Calculated properties

C₁₀H₉N₃O₃ (P1̄, no. 2) by HSE → computed band gap 4.0 eV
CsI₆NaNp (P3̄1c, no. 163) by r²SCAN+U → computed band gap 1.6 eV
C20H12Cl2N2 (P-1) by HSE → computed band gap 3.3 eV
O₄SrY₂ (Cmcm, no. 63) by GW (G₀W₀@r²SCAN) → computed band gap 5.4 eV; vs experimental value: O4SrY2 (Pnma): band gap 6.1 eV (vacuum-ultraviolet reflectance)
Li2YSbO (P4/mmm) by HSE → computed band gap 0.0 eV
CuO₃S (C2/m, no. 12) by r²SCAN+rVV10 → computed band gap 1.1 eV
ClO₃Tc (P2₁/c, no. 14) by HSE → computed band gap 4.4 eV
Sr6CaSn(BO3)6 (R-3) by HSE → computed band gap 5.9 eV
MgO₁₂Rh₃Y₄ (P1̄, no. 2) by r²SCAN → computed band gap 0.0 eV
C12H10MgO5S (C2/c) by HSE → computed band gap 4.2 eV
LuO₆PaSr₂ (P2₁/c, no. 14) by r²SCAN → computed band gap 3.6 eV
Cl₆InMnPu (P3̄1c, no. 163) by r²SCAN+U → computed band gap 2.0 eV